RPA@r2SCAN run on AlSiS (#166) (remark: doubtful: it includes the strain energy of another functional's geometry) finished: formation energy = -0.80 eV per atom
r²SCAN run on intermetallic In2SnBi2 (#12), (100) biaxial strain, ε = -1% finished: lattice constant a = 9.193 Å, lattice constant b = 5.877 Å, lattice constant c = 11.44 Å, density = 8.649 g/cm³, mean distance to the nearest neighbour = 3.163 Å, shortest distance from Sn to its first shell of neighbours = 3.086 Å
r²SCAN run on lithium aluminum gallium iodide (Li2AlGaI8) (#5), uniaxial [001] strain of +0.75% finished: volume = 41.5 Å³ per atom
MACE-MPA-0 (machine-learned potential) run on Ru2W3C2N3 (P-6m2) finished: elastic constant C11 = 496.6 GPa, elastic constant C12 = 244.5 GPa, elastic constant C13 = 185.3 GPa, elastic constant C33 = 622.0 GPa, elastic constant C44 = -4.01 GPa
SG4 run on TiHfS2Se2 (P-3m1), at 6 GPa finished: density of states within about 0.2 eV of the Fermi level = 0.213 states/eV per atom
MACE-MPA-0 (machine-learned potential) run on intermetallic MgCd2Nd (#225) finished: volume = 24.7 Å³ per atom
DFT-LDA run on CaScCu2Pb2 (P-3m1) finished: formation energy = -0.41 eV per atom
vdW-DF2 run on CsYS2 (R-3m) finished: formation energy = -2.26 eV per atom
r2SCAN+D3(BJ) run on Zr3S5Te (#156) finished: lowest optical phonon at the zone centre (negative if imaginary) = 22.05 cm⁻¹
AFQMC run on CaZnOS (P3m1) finished: cohesive energy = 4.338 eV/atom
r²SCAN run on Y3Fe2Cd (P4/mmm) (remark: doubtful: it relaxed to a cell whose proportions differ from the given one's by over 8%) finished: density of states within about 0.2 eV of the Fermi level = 0.918 states/eV per atom, spin polarisation near the Fermi level = -12.89 %, shear modulus (Hill average) = 31.41 GPa, Young's modulus (Hill average) = 80.27 GPa, elastic constant C11 = 90.94 GPa, elastic constant C12 = 50.91 GPa
RS-DDH run on scandium indium aluminum nitride (Sc6InAlN8) (#160) finished: theoretical smallest direct gap = 2.064 eV
vdW-DF3-opt2 run on nickel gold silicide (NiAu2Si) (#139) (remark: without LO-TO splitting) finished: highest zone-center phonon = 198 cm⁻¹
GGA-PBEsol run on sodium lithium magnesium telluride (NaLiMgTe2) (#156) (remark: without LO-TO splitting) finished: highest zone-center phonon = 318 cm⁻¹
GGA-PBEsol run on CdMgTeS (#6), [001], [010] shear strain component = +3.6% finished: energy relative to the unstrained cell = 1.322 meV/atom, shear stress = 0.415 GPa
HSE run on yttrium scandium indium nitride (YScIn2N4) (#99), (001) biaxial strain, ε = -1% finished: strain normal to the (001) plane = 0.895 %
r²SCAN run on Ba4PoTe3 (#221) finished: formation energy = -2.06 eV per atom
MS-PBEl run on Al3In3PN5 (#156) finished: density of states within about 0.4 eV of the Fermi level = 0.101 states/eV per atom
PET-MAD-S 1.6 (machine-learned potential) run on half-Heusler SnPtMg (remark: without LO-TO splitting) finished: highest zone-center phonon = 231 cm⁻¹
r²SCAN run on calcium indium bismuth antimonide (Ca3In6BiSb2) (#12) finished: formation energy = -0.48 eV per atom
GGA-PBEsol run on Ga (#63) finished: volume = 18.0 Å³ per atom; vs observed: volume 18.68 Å³/atom (257 K, diffraction)
r²SCAN run on HfTiNbCu (P4mm) finished: volume = 17.1 Å³ per atom
HSE run on Zn2MgCaSr2N4 (#38) finished: formation energy = -0.42 eV per atom
HSE run on Al2In3P4Sb (#44), uniaxial [100] strain of +1.6% finished: volume = 25.3 Å³ per atom